First-principles data

Crystal, Symmetry, Functional, Remark, Result, measured
Tm2Ge2O7, Fd-3m, HSE06, 4f levels left out, "calculated smallest direct band-gap energy Eg,dir 5.54 eV", -
triclinic Li4C24O15N4H24Te, P1, r²SCAN+D4, -, volumetric mass density 1.78 g cm⁻³; E_hull (compound itself excluded from the hull) 251 meV per atom, -
AgBiS2, Pnma, r2SCAN, -, mean atomic volume 25.3 Å3/atom, AgBiS2 (P-3m1): volume = 22.79 Å³/atom (diffraction)
cubic aluminum antimonide, Pm-3n, r²SCAN+rVV10, -, volumetric mass density 3.39 g cm⁻³; E_hull (compound itself excluded from the hull) 225 meV per atom; cohesive energy 3.28 eV per atom, "AlSb (F-43m): cohesive energy = 3.6 eV per atom (enthalpy of atomisation); AlSb (zincblende, F-43m): density = 4.2 g/cm³"